DFT results

When monoclinic SnKH (010) [#11] (11.4 Å thick) is calculated with r²SCAN, the ionization potential (IP) is 3.0 eV.
When a two-dimensional structure of rhombohedral TaZrTiSe6 [#146] (1L) is calculated with HSE06+D3(BJ) (remark: doubtful: it includes the strain energy of another functional's geometry), the formation energy from the elements is -1.0 eV/atom.
We ran r²SCAN on LiIrF6 [R-3] and found that its a is 4.984 Å, its cell parameter along the c axis is 13.61 Å, its ρ is 5.329 g/cm3, its average nearest-neighbor distance ⟨dNN⟩ is 1.904 Å and its minimum interatomic distance is 1.889 Å. In experiments on it, a = 5.061, c = 13.626 Å (diffraction).
We ran PET-OMAD-S (machine-learned potential) on monoclinic InSrClBr2 (010) [#11] (7.1 Å thick) and found that its surface energy is 0.2 J/m².
We ran PBEsol on the (110) surface of MoMn2Ga [P4/mmm] (8.4 Å film) (remark: doubtful) and found that its magnetic moment per atom is 0.7 μB/atom.
We ran HISS on tetragonal SnInMg2Sr (100) [#107] (4.7 Å thick) and found that its density of states within about 0.2 eV of the Fermi energy is 0.443 states/eV per atom.
We ran r²SCAN on tetragonal RhPdBaGe2 [#119] and found that its a is 4.162 Å and its cell parameter along the c axis is 12.72 Å.
We ran BEEF-vdW on a (101)-oriented film of AgPt4 (approx. thickness: 10 Å, orientation: {531} (parent cubic basis), substitution: Ni for outermost Pt) and found that its density of states within about 0.2 eV of the Fermi energy is 1.232 states/eV per atom, its electron spin polarization in an energy window around EF is -21.30 % and its max. atomic spin moment ms is 0.833 Bohr magnetons.
We ran PET-MAD-S 1.6 (machine-learned potential) on the Pb_{In} defect in hexagonal InRuMg2 [#194] (substitution level 1/8) and found that its ΔE_sub is 0.4 eV.
We ran PET-OMAD-S (machine-learned potential) on the (11-20) surface of CsRbZn2P2 [P-3m1] (10.2 Å film) and found that its surface energy is 0.4 J/m².
We ran r²SCAN on tetragonal PdRh3 (100) [#139] (5.7 Å thick) and found that its surface energy is 2.3 J/m².
When tetragonal Cu4Co4Ru [#139] is calculated with r²SCAN, the mean atomic volume is 12 Å3/atom.
We ran BEEF-vdW on monoclinic PtRh3Mn [#11] (remark: not the ground state) and found that its density of states within about 0.2 eV of the Fermi energy is 1.189 states/eV per atom, its electron spin polarization in an energy window around EF is 26.46 % and its max. atomic spin moment ms is 3.086 Bohr magnetons.
We ran HSE06 on tetragonal Ni3CoSc4 (110) [#123] (11.0 Å thick) and found that its electron spin polarization in an energy window around EF is 33.62 % and its max. atomic spin moment ms is 1.608 Bohr magnetons.
We ran HSE06 on the Ag_{Cu} defect in cubic InCu4Sc [#216] (substitution level 1/16) and found that its density of states within about 0.4 eV of the Fermi energy is 0.195 states/eV per atom.
When TiAlBr6 [R-3] is calculated with r²SCAN-L (remark: doubtful: it includes the strain energy of another functional's geometry), the formation energy from the elements is -1.3 eV/atom.
When cubic VAg3Te4 [#215] is calculated with r²SCAN+SOC, the formation energy from the elements is -0.2 eV/atom.
When tetragonal YbCs2Cl4 [#139] is calculated with PBEsol, the formation energy from the elements is -2.2 eV/atom.
We ran MACE-MPA-0 (machine-learned potential) on rhombohedral Zn3Mg4O7 [#160] and found that its elastic stiffness c44 is 66.27 GPa and its Poisson's ratio from the Hill-averaged bulk and shear moduli is 0.283.
When the F_{O} defect (next to 3 Na, 2 Ni and 1 Pb) in monoclinic PbNiNa2O4 [#10] (6.25% F substitution) is calculated with LDA+U (remark: doubtful: the moment doesn't fit the electron count, so bands are partly filled on this k-mesh), the net μ_spin per cell is 8.483 Bohr magnetons and the max. atomic spin moment ms is 1.688 Bohr magnetons.
When cubic plutonium selenide (PuSe) [#225] is calculated with PBEsol, the density of states within about 0.4 eV of the Fermi energy is 3.018 states/eV per atom, the electron spin polarization in an energy window around EF is 90.54 %, the VRH shear modulus G is 40.19 GPa, the Young's modulus (Voigt–Reuss–Hill average) is 102.4 GPa, the elastic stiffness c11 is 209.3 GPa and the elastic stiffness c12 is 8.80 GPa.
We ran PBEsol on C substituting for O (next to 2 V) in HfV2O7 [Pa-3] (1 in 28) and found that its computed maximum bandgap in the neighbourhood of the Fermi energy is 1.049 eV and its computed highest occupied to lowest unoccupied eigenvalue gap is 1.049 eV.
When a neutral Zr vacancy (4-fold site) in LaZr2NbO8 [C2] (24-atom cell) is calculated with AM05, the net μ_spin per cell is 4 Bohr magnetons and the max. atomic spin moment ms is 0.645 Bohr magnetons.
We ran r²SCAN on Ga substituting for Zn in MgHfZn2 [Fm-3m] (1 in 16) and found that its density of states within about 0.4 eV of the Fermi energy is 0.343 states/eV per atom.
When a neutral Sb vacancy (next to 4 In) in InAl2As2Sb [P3m1] (48-atom cell) is calculated with r²SCAN, the average nearest-neighbor outward relaxation at the defect site is -0.560 Å and the largest displacement of a host atom is 0.968 Å.
We ran BEEF-vdW on triclinic Y6As2Sb3Bi [#2] and found that its density of states within about 0.4 eV of the Fermi energy is 0.153 states/eV per atom.
We ran HISS on the (100) surface of Mg3Hg2Se5 [I-4m2] (8.5 Å film) and found that its computed band gap is 2.3 eV.
When rhombohedral PbLa2SnO6 [#146] is calculated with PBEsol, the electron band mass is 1.95 m₀.
We ran PBEsol on rhombohedral MoLuN3 [#161] and found that its formation energy from the elements is -0.9 eV/atom.
We ran LDA on the neutral Si_{i} defect in monoclinic ordered Sn0.375Ge0.4375Si0.1875 [#6] (32 atoms per supercell) and found that its computed highest occupied to lowest unoccupied eigenvalue gap is 0.000 eV.
When orthorhombic Al5Co6Ge [#65] is calculated with PBEsol, the formation energy from the elements is -0.6 eV/atom.
When Cd substituting for Ag in BaAgTeF [P4/nmm] (25% Cd) is calculated with r²SCAN (remark: doubtful: the moment doesn't fit the electron count, so bands are partly filled on this k-mesh), the net μ_spin per cell is 0.793 Bohr magnetons and the max. atomic spin moment ms is 0.227 Bohr magnetons.